Calculated properties

formula; symmetry; case; lab value; functional; remark; result
CsRbH2; R-3m; -; -; PET-OMat-S (machine-learned potential); -; volume 30.4 Å³/atom
TaW2; Fmmm; (001) plane strained biaxially by +0.75%; -; GGA-PBE; -; "longest distance from Ta to its first shell of neighbours 2.816 Å; strain normal to the (001) plane -0.704 %"
In4Se3S; Cm; +3% (100) biaxial strain, out-of-plane dimension fixed; -; PBE+D3(BJ); -; "mean distance to the nearest neighbour 2.647 Å; shortest distance from Se to its first shell of neighbours 2.683 Å; longest distance from Se to its first shell of neighbours 2.703 Å"
alpha-zirconium monosilicide; Pnma; (001) plane strained biaxially by -3%; "ZrSi (Pnma): a = 6.993, b = 3.784, c = 5.3 Å (powder, Debye-Scherrer XRD, on the paper's own axes); unstrained ZrSi (B27 orthorhombic, Pnma): density 5.56 g/cm³"; GGA-PBEsol; -; "lattice constant a 6.737 Å; lattice constant b 3.658 Å; lattice constant c 5.363 Å; density 5.995 g/cm³; mean distance to the nearest neighbour 2.531 Å; shortest distance from Si to its first shell of neighbours 2.411 Å"
AlInGa2O6; P-3m1; -; -; HSEsol; -; calculated smallest direct gap 3.858 eV
TaTiV2O8; Cm; (001) plane strained biaxially by -3%; -; r2SCAN+D3(BJ); -; largest spin moment on one atom 1.133 μB
V3CrO8; Cmmm; -; -; HSE06 hybrid DFT; -; net magnetic moment 0.42 μB/atom
K3PdMnO4; Cmcm; -; -; PBE+U; -; "lattice constant a 6.271 Å; lattice constant b 9.357 Å; lattice constant c 11.26 Å"
WMoSe2Te2; P-6m2; (0001) plane strained biaxially by -0.5%; -; DFT-LDA; -; calculated smallest direct gap 0.744 eV
RbLuAg8Sb4; C2/m; -; -; GGA-PBE; -; formation energy -0.13 eV/atom
Sr3Ti2SnO9; P4/mmm; +2.4% uniaxial strain along [100]; -; GGA-PBEsol; -; calculated band gap 1.70 eV
InGa3P3As; Cm; -3% (001) biaxial strain, out-of-plane dimension fixed; -; DFT-LDA; -; hole mass (harmonic mean over directions) 0.164 m_e
SrTi2ZrO6; R32; -; -; SevenNet-l3i5 (machine-learned potential); -; formation energy -2.92 eV/atom
Ge7C; Pmn21; -; -; PET-OMAD-S (machine-learned potential); -; volume 19.7 Å³/atom
Y2TiAlO6; P4/mmm; -; -; MACE-MPA-0 (machine-learned potential); without LO-TO splitting; highest zone-center phonon frequency 711 cm-1
Na4NI; P-6m2; -; -; GGA-PBE; -; volume 25.6 Å³/atom